Simulation summary

We ran DFT (PBEsol) on Cd5MgS4Te2 (P3m1) and found that its bulk modulus is 51 GPa.
We ran DFT (PBEsol) on HfGe3O8 (No. 65) and found that its bulk modulus is 223 GPa.
When Ti2TaSn (Cmcm) is calculated with DFT (PBEsol), the bulk modulus is 146 GPa.
When Te5Se (P1) is calculated with DFT (PBEsol), the bulk modulus is 35 GPa.
We ran PET-MAD-S 1.6 (machine-learned potential) on GaAlBAs3 (C2221) and found that its bulk modulus is 83 GPa.
When Ta2MoSi2 (P4/mbm) is calculated with DFT (PBEsol), the bulk modulus is 230 GPa.
When Ca2LaSc (No. 99) is calculated with DFT (PBEsol), the bulk modulus is 25 GPa.
In the lab, MoP (WC-type hexagonal, P-6m2) shows a bulk modulus of 213 GPa (powder, 300 K, high-pressure synchrotron XRD). When MoP (molybdenum monophosphide) (No. 62) is calculated with DFT (PBEsol), the bulk modulus is 222 GPa.
We ran PET-MAD-S 1.6 (machine-learned potential) on VWN (No. 74) and found that its bulk modulus is 270 GPa.
When TiSiC2 (No. 160) is calculated with PET-OMat-S (machine-learned potential), the bulk modulus is 172 GPa.
We ran PET-OMAD-S (machine-learned potential) on MgPb3SnTe5 (No. 160) and found that its bulk modulus is 41 GPa.
When CsRbCa2Bi2 (P4mm) is calculated with PET-MAD-S 1.6 (machine-learned potential), the bulk modulus is 16 GPa.
We ran DFT (PBEsol) on Pd2Ag2Al (No. 139) and found that its bulk modulus is 148 GPa.
When ordered Rb0.5K0.5CdCl2Br (No. 139) is calculated with PET-MAD-S 1.6 (machine-learned potential), the bulk modulus is 33 GPa.
When Li2ScYSe4 (P2/m) is calculated with DFT (PBEsol), the bulk modulus is 48 GPa.
When In4LaY (No. 216) is calculated with hybrid DFT (HSE06), the bulk modulus is 62 GPa.
We ran DFT (PBEsol) on Na2CdSiS3Te (No. 8) and found that its bulk modulus is 33 GPa.
When LaCu2Ga3 (No. 191) is calculated with AM05, the bulk modulus is 105 GPa.
We ran MACE-MPA-0 (machine-learned potential) on TaNb2C2 (No. 166) and found that its bulk modulus is 301 GPa.
We ran DFT (PBEsol) on Al3PAs2 (I4/mmm) and found that its bulk modulus is 95 GPa.
We ran hybrid DFT (HSE06) on Sr2PdZnN (P4/mmm) and found that its bulk modulus is 54 GPa.
We ran HSE12s on Rb3AgTe (No. 176) and found that its bulk modulus is 12 GPa.
When Ta3Pd2 (No. 139) is calculated with EAM (force field), the bulk modulus is 171 GPa.
When AgCuSb (No. 216) is calculated with DFT (LDA), the bulk modulus is 103 GPa.
We ran DFT (PBEsol) on FrCs3I4 (No. 65) and found that its bulk modulus is 10 GPa.
When ZnSnBr6 (No. 148) is calculated with DFT (PBEsol), the bulk modulus is 25 GPa.
When TaNbV2N4 (Pmm2) is calculated with DFT (PBEsol), the bulk modulus is 348 GPa.
When HfLu2Au (P4/mmm) is calculated with hybrid DFT (HSE06), the bulk modulus is 77 GPa.
We ran DFT (PBEsol) on BaSrSnS4 (No. 40) and found that its bulk modulus is 32 GPa.
We ran DFT (PBEsol) on ordered Zr0.5Ti0.5Al3 (No. 123) and found that its bulk modulus is 110 GPa.
We ran rVV10 on Tl3Ga3S3Te2Se (No. 157) and found that its bulk modulus is 27 GPa.
When Sr3Ti2SnO9 (No. 164) is calculated with rigid-ion Morse (force field), the bulk modulus is 164 GPa.